DFT results

At the PET-OMat-S (machine-learned potential) level, tetragonal TiTaZrAl5 [P4/mmm, no. 123] shows a lowest optical-branch frequency at the BZ center (negative for an imaginary mode) of 124.7 cm⁻¹.

At the DFT (LDA) level, tetragonal SnBiO2Br [I4mm, no. 107] shows a volume per atom of 19.0 A^3/atom.

According to AM05+SOC, hexagonal FrScSe2 [P6_3/mmc, no. 194] (remark: doubtful: it includes the strain energy of another functional's geometry) has an E_form of -1.49 eV atom⁻¹.

At the DFT-r2SCAN level, Pb4SnSTe4 [R-3m] (+2% biaxial strain in the (10-10) plane) shows a theoretical bandgap energy of 0.43 eV.

According to DFT-PBEsol, monoclinic ordered Cs0.2K0.8H [C2/m, no. 12] (-0.5% biaxial strain in the (001) plane) has an ε(0) of 9.3.

According to M08-SO, trigonal HgTe [P3_221, no. 154] has a theoretical bandgap energy of 2.47 eV. When HgTe (phase not stated) is measured, the band gap is 0.0 eV (zero-gap material).

According to DFT (LDA), orthorhombic Nb3Al5 [Cmmm, no. 65] has a D(E) averaged from about 0.2 eV below to about 0.2 eV above E_F of 0.462 states/eV per atom.

According to DFT-r2SCAN, triclinic RbSnScF6 [P1, no. 1] (remark: doubtful) has a conduction-band effective mass of 1.07 m_e.

At the HSE06+BSE level, villiaumite (NaF) (-3% biaxial strain in the (111) plane) shows an E_b^exc of the direct-exciton ground state of 1.793 eV, an E_X (lowest bright state) of 7.010 eV and a RI at 589 nm (incl. excitons) of 1.417. Experiment gives unstrained NaF (Fm-3m) an exciton binding energy of 0.8 eV and a refractive index of 1.319 (at 1480 nm).

According to DFT-PBEsol, tetragonal Cs2SeF2Cl4 [I4/mmm, no. 139] (+2.25% uniaxial strain along [110], other dimensions held) (remark: without LO-TO splitting) has a maximum zone-center phonon frequency (no LO-TO splitting) of 450 cm⁻¹.

At the DFT-PBEsol level, trigonal ordered In1.5Ga0.5BP3 [P3m1, no. 156] shows a compression modulus of 81 GPa.

According to DFT-HSE06, Cu2TlGaSe4 [I-42m] (remark: doubtful: the gap is so narrow that the bands may be inverted) has a reciprocal of the direction-averaged inverse hole effective mass of 0.121 m_e.

At the DFT-r2SCAN level, V2Ag3Zn [P4/mmm] (remark: not the ground state; doubtful) shows an E_form of 0.32 eV atom⁻¹.

At the GAM level, MgCd3SeTe3 [R3m] (+3.6% shear strain between [11-20] and [0001]) shows a theoretical bandgap energy of 0.66 eV.

At the DFT (LDA) level, MgSO4 [Cmcm] (at 7.5 GPa) shows a volume per atom of 9.7 A^3/atom. Experiment gives MgSO4 (Cmcm) at ambient pressure a volume of 11.03 Å³/atom (300 K, diffraction).

At the DFT-r2SCAN level, rhombohedral ordered Sc0.5Ga0.5N [R-3m, no. 166] (at 2.5 GPa) shows a relative volume change of -1.097 %.

According to DFT (LDA), rock salt CaO (+0.8% biaxial strain in the (111) plane) has a total energy per atom referenced to zero strain of 1.291 meV/atom and an average in-plane stress (σ_xx + σ_yy)/2 (tensile > 0) of 2.046 GPa.

According to DFT-PBEsol, tetragonal CaRuNiSi2 [I-4m2, no. 119] has a volume per atom of 15.6 A^3/atom.

At the WC level, YFe2Ga2C [P4/mmm] shows a D(E) averaged from about 0.2 eV below to about 0.2 eV above E_F of 0.618 states/eV per atom.

At the DFT-HSE06 level, LaLuCu2O2Te2 [P4mm] (on the lattice of LaLuCu2O2Se2) (remark: without LO-TO splitting) shows a maximum zone-center phonon frequency (no LO-TO splitting) of 500 cm⁻¹.

At the rigid-ion Morse (force field) level, tetragonal ordered Ba0.8Sr0.2O [I4/m, no. 87] shows a Hill shear modulus of 30.96 GPa, an isotropic Young's modulus in the Voigt–Reuss–Hill (VRH) scheme of 79.24 GPa, a C11 of 126.7 GPa, a C12 of 34.82 GPa, a C13 of 18.83 GPa and a C33 of 140.8 GPa.

According to GW (G₀W₀@r2SCAN), rhombohedral ScSbNi2O6 [R3, no. 146] (-1% biaxial strain in the (11-20) plane) (remark: not the ground state) has a theoretical bandgap energy of 4.05 eV.

At the DFT-PBEsol level, cubic NbVW2 [F-43m, no. 216] shows a compression modulus of 253 GPa.

According to PBEsol+D3(BJ), cubic NaScOsH6 [F-43m, no. 216] has a compression modulus of 87 GPa.